DFT results

HSE06+TS (on r2SCAN+rVV10's structures) predicts that Al4Cr5Se12 (P2/m) (scheme: MBD-FI, parts: layers) has an exfoliation energy per unit area (HSE06+TS-vdW) of 21.4 meV/Å^2. band alignment (HSE06, as a correction to r2SCAN+rVV10) predicts that the (001) surface plane of Tb6IrI10 (P-1) (remark: 4f levels left out) has a min(CBO, VBO) vs. Si (HSE06) of -1.18 eV, a HSE06 valence band offset Ev(Si) − Ev(material) for the most stable surface of -1.18 eV and a CBO vs Si (HSE06, most stable facet) of 0.50 eV. DFT-r2SCAN gives the (02-1) surface plane of Cs2PbTe2 (P-1) a γ_surf of 0.12 J m-2. r2SCAN+rVV10 gives InGa5Se4S2 (Cm) an E_f of -0.68 eV atom⁻¹. G0W0 with the Wannier-Mott model (from r2SCAN) gives BeTe (F-43m) (remark: estimated for the indirect exciton, with the direct one at 5.01 eV, and with the binding by the Wannier-Mott model) a calculated optical band gap (G0W0-BSE) of 3.17 eV. In the lab, BeTe (F-43m) shows a band gap of 2.8 eV (zinc blende, 300 K, indirect, optical reflection). r2SCAN+U gives BeV2O6 (C2/c) a theoretical specific capacity for lithium insertion of 125 mAh/g. DFT-r2SCAN gives Mg5Cd24SnSe30 (C2) (gap: own, wavelength: 589, thickness: 500) a calculated offset of the absorption edge above Eg of 0.29 eV, a calculated Kane energy at the minimum direct band gap of 0.27 eV, a RI at 589 nm of 2.79 and a double refraction for 589 nm light of 0.021. DFT-r2SCAN gives Fe3Si (Pm-3m) an E_f of -0.20 eV atom⁻¹. Measurements on Fe3Si (Fm-3m) find a formation enthalpy of -103 kJ/mol (at 298 K, by metal solution calorimetry). r2SCAN+rVV10 predicts that AgTaF8 (P-1) has a bulk elastic modulus of 13 GPa. DFT-HSE06 predicts that GeWO4 (P2_13) has a magnetic moment per atom of 0.00 μB/atom. DFT-r2SCAN predicts that NaSr3SiS3 (Pban) has a bulk elastic modulus of 43 GPa. DFT-r2SCAN gives HfNbO4 (P2_1/c) (remark: the magnetic order is undecided) a maximum local magnetic moment of 0.46 μB, a saturation magnetic polarisation Js of 0.00 T, a magnitude of the spin polarization at the Fermi level of 0.00 % and a lowest energy among non-FM spin configurations, referenced to FM of -7 meV per magnetic atom. DFT-r2SCAN gives Co2Zr9S6 (P-62m) a density of 5.14 g/cm3, a ΔE vs. competing phases of 159 meV/atom, an atomisation energy per atom of 5.84 eV atom⁻¹ and a density of states at the Fermi energy of 0.46 per eV per atom. DFT-r2SCAN gives the (10-1) surface of Nb10ZnAl4 (P2/m) a γ_surf of 2.39 J m-2. DFT-r2SCAN predicts that InAl3As4 (Pmn21) has a bulk elastic modulus of 71 GPa. DFT-r2SCAN gives Rb2UO4 (I4/mmm) a density of 5.92 g/cm3 and an atomisation energy per atom of 5.46 eV atom⁻¹. r2SCAN+rVV10 predicts that CdIn2GeAs4 (I-42m) has a volume per atom of 26.5 Å³/atom. DFT-HSE06 gives SrCa2WO6 (R3) a volume per atom of 13.6 Å³/atom. DFT-r2SCAN predicts that Sr6Ag3Te8 (R-3m) has a magnetic moment per atom of 0.00 μB/atom. DFT-r2SCAN gives Zr15SbO7N17 (P1) a density of 5.85 g/cm3, a ΔE vs. competing phases of 50 meV/atom and an atomisation energy per atom of 6.89 eV atom⁻¹. r2SCAN+rVV10 gives Ca2PbF6 (P-6) a magnetic moment per atom of 0.00 μB/atom. DFT-r2SCAN predicts that NbSbO5 (Cc) has a volume per atom of 11.8 Å³/atom. DFT-r2SCAN gives Hf3Ga2B4 (P-6m2) a rigidity modulus of 84 GPa and an E of 215 GPa. DFT-r2SCAN predicts that BaLa2O4 (P2_1/m) has a volume per atom of 20.6 Å³/atom.